First-principles data

| formula | space group | case | functional | remark | cell volume per atom [Å3/atom] | experimental value |
|---|---|---|---|---|---|---|
| tetragonal Ba1 C2 Fe2 | I4/mmm, #139 | ε_biax = +3% in the (001) plane | MACE-MPA-0 (machine-learned potential) | - | 15.0 | - |
| cubic Al1 N1 | Fm-3m, #225 | ε_biax = -3.6% in the (001) plane | WC | - | 8.0 | unstrained Al1 N1 (P63mc): volume = 10.43 Å³/atom (diffraction) |
| monoclinic C1 Se1 Ta2 Te1 | Cm, #8 | - | r2SCAN+rVV10 | - | 18.4 | - |
| rhombohedral As1 Cu1 Ge1 Se1 | R3m, #160 | - | DFT-LDA | - | 21.0 | - |
| cubic Mo1 V1 W2 | Fm-3m, #225 | - | DFT (PBEsol) | - | 14.9 | - |
| tetragonal Mg1 N1 S1 Y1 | P4/mmm, #123 | - | PET-OMat-S+D3(BJ) (machine-learned potential) | - | 16.0 | - |
| Hf2Zn | I4/mmm | - | PET-OMAD-S (machine-learned potential) | - | 19.1 | - |
| KCd2AlSe4 | I-4 | at 2 GPa | PET-OMat-S+D3(BJ) (machine-learned potential) | - | 28.4 | - |
| NiAu | P4/nmm | at 4 GPa | r2SCAN meta-GGA | - | 13.8 | - |
| YZrO2 | P4/mmm | - | DFT-LDA | - | 12.1 | - |
| rhombohedral Ga1 Sb1 | R-3m, #166 | - | r2SCAN meta-GGA | - | 29.1 | - |
| GeSiC | Imm2 | - | DFT (PBEsol) | - | 14.1 | - |
| trigonal Be1 Cd2 Te3 | P3m1, #156 | ε_biax = +2.4% in the (0001) plane | PBEsol+D3(BJ) | - | 29.6 | - |
| hexagonal C2 Ta1 Ti1 | P-6m2, #187 | - | PET-MAD-S 1.6 (machine-learned potential) | - | 10.9 | - |
| tetragonal Cd1 Hg1 Se8 Zn6 | P-42m, #111 | - | PET-OMat-S (machine-learned potential) | - | 25.2 | - |
| tetragonal Ag5 Cu3 | P4/mmm, #123 | +0.75% [110] uniaxial strain | r2SCAN meta-GGA | - | 15.1 | - |
| hexagonal N2 O1 Ru4 Sn1 | P-6m2, #187 | - | PET-OMat-S (machine-learned potential) | - | 12.3 | - |
| orthorhombic Nb1 Rh5 | Cmmm, #65 | ε_biax = -2.4% in the (001) plane | r2SCAN meta-GGA | - | 13.9 | - |
| ZnHgS2 | Pmn21 | - | vdW-DF3-opt2 | - | 22.5 | - |
| trigonal Ag1 Al1 Se2 | P3m1, #156 | +1.5% [1-100] uniaxial strain | DFT (PBEsol) | - | 21.0 | unstrained Ag1 Al1 Se2 (I-42d): volume = 23.83 Å³/atom (diffraction) |
| tetragonal Cl4 Fr2 Ge1 | I4/mmm, #139 | - | r2SCAN meta-GGA | - | 35.4 | - |
| rhombohedral Nb4 Ti1 | R-3m, #166 | - | HSE12 | - | 17.7 | - |
| monoclinic Cl4 Ga1 O1 Ta1 | C2, #5 | - | r2SCAN+rVV10 | - | 22.8 | - |
| tetragonal Ag2 Cu1 | I4/mmm, #139 | - | TM | - | 15.0 | - |
| hexagonal GeO2 | - | ε_biax = -1.5% in the (0001) plane | SG4 | - | 13.5 | unstrained GeO2 (P3221): volume = 13.53 Å³/atom (diffraction) |
| 1T-SnSe2 | - | +4.5% [11-20] uniaxial strain | r2SCAN+D3(BJ) | - | 26.7 | unstrained SnSe2 (P-3m1): volume = 25.64 Å³/atom (diffraction) |
| wurtzite AlSb | P6_3mc, #186 | ε_biax = -2.25% in the (0001) plane | DFT-LDA | - | 27.5 | unstrained AlSb (F-43m): volume = 28.86 Å³/atom (diffraction) |
| MgZnSSe | P63mc | at 2 GPa | PET-OMat-S (machine-learned potential) | - | 22.6 | - |
| tetragonal S2 Se1 Te1 Zn4 | P-4m2, #115 | - | DFT (PBEsol) | - | 22.0 | - |
| tetragonal Hg1 In2 La1 Si1 | I4mm, #107 | - | BLYP | doubtful: it relaxed to a cell whose proportions differ from the given one's by over 8% | 28.6 | - |
| orthorhombic Mn1 O3 Sr2 | Immm, #71 | +1% [010] uniaxial strain | r2SCAN meta-GGA | - | 14.8 | - |
| rhombohedral Bi1 Cd1 In1 Te1 | R3m, #160 | - | DFT (PBEsol) | - | 36.2 | - |